{"compound": "orthorhombic ErFeO₃", "method": "HSE06+D3", "remark": "of the electrons alone, at long wavelengths", "refractive index (RI)": 2.23, "birefringence": 0.0558}
{"compound": "orthorhombic GeS", "method": "MS2", "E_form [eV atom⁻¹]": -0.24, "experimental value": "formation enthalpy = -69 kJ/mol (orthorhombic)"}
{"compound": "B1 BrRb", "method": "PET-OMat, Reuss's bound at 300 K, on a structure that the potential relaxed and DFT didn't", "K0 [GPa]": 10, "experimental value": "bulk modulus = 13 GPa (polycrystal, 298 K)"}
{"compound": "cubic SZn", "method": "revPBE", "ε∞": 5.84, "experimental value": "electronic permittivity = 5.1 (cubic, 298 K)"}
{"compound": "NaO₆ScSe₂", "space_group": "Pnma, #62", "method": "r2SCAN meta-GGA", "E_form [eV atom⁻¹]": -1.86}
{"compound": "SrFe₂As₂ (strontium iron arsenide)", "space_group": "I4/mmm, #139", "method": "RPBE", "m_spin(Fe) [μ_B]": 2.22, "experimental value": "ordered moment = 1.01 μB (for Fe, in the slightly orthorhombic phase below 205 K, at 1.5 K, by neutron diffraction, on a powder)"}
{"compound": "antifluorite Li₂Te", "method": "PET-OMATPES (a learned potential that was trained on r²SCAN), at its own relaxed structure and not DFT's", "E_form [eV atom⁻¹]": -1.22, "experimental value": "formation enthalpy = -85 kcal/mol (298 K)"}
{"compound": "η-carbide-type Ni₂OTi₄", "method": "r²SCAN+rVV10", "cohesive energy E_coh [eV atom⁻¹]": 5.79}